DFT results

TaP (space group I41md), +2% uniaxial strain along [001]
functional: PET-OMAD-S+D3(BJ) (machine-learned potential)
volume: 15.1 Å^3/atom

GdAgS₂ (space group I4₁md, tetragonal)
functional: r²SCAN
volume: 22.5 Å^3/atom
measured: GdAgS2 (P21): volume = 22.65 Å³/atom (diffraction)

ScAl6BP8 (space group P3m1)
functional: r²SCAN
volume: 20.1 Å^3/atom

CsRbBi₃ (space group Fmmm, orthorhombic)
functional: PET-OMAD-S (machine-learned potential)
volume: 45.5 Å^3/atom